Calculated properties

Q: What does DFT-r2SCAN give for Zr10Pb3B16 (P3m1)?
A: The formation energy from the elements is -0.90 eV atom⁻¹.

Measurements on Ag2PdCl4 (Cmce) find a volume of 23.43 Å³/atom (diffraction).
Task: estimate the r2SCAN+rVV10 result for Ag2PdCl4 (Cmce, orthorhombic).
Answer: volume 22.8 Å3/atom

Task: estimate the DFT-PBEsol result for Co2CN (P-6m2, hexagonal).
Answer: net spin moment 0.00 Bohr magnetons per atom

Task: estimate the DFT-r2SCAN result for TaNi6Te2 (I4mm, tetragonal).
Answer: formation energy from the elements -0.21 eV atom⁻¹

Q: What does HSE06+TS (on r2SCAN+rVV10's structures) give for ZnNiP2S6 (P2_1, monoclinic) (scheme: MBD-FI, parts: layers)?
A: The exfoliation energy from HSE06 with the Tkatchenko–Scheffler correction is 18.9 meV/Å^2.

In experiments on K2MoO4 (monoclinic, C2/m), the density is 3.105 g/cm³ (X-ray powder diffraction).
Task: estimate the r2SCAN+U+rVV10 result for K2MoO4 (Fd-3m).
Answer: ρ_calc 3.30 g/cc and decomposition energy ΔE_d (compound minus competing phases) 35 meV per atom

Q: What does r2SCAN+rVV10 give for CsSc12Si2Te12 (P2/m, monoclinic)?
A: The shear modulus of elasticity is 35 GPa and the modulus of elasticity is 86 GPa.

Task: estimate the r2SCAN+rVV10 result for a (02-21)-oriented surface of Cs2InGaF6 (R3, rhombohedral) (remark: perhaps lowered by a distortion).
Answer: E_surf 0.35 J/m2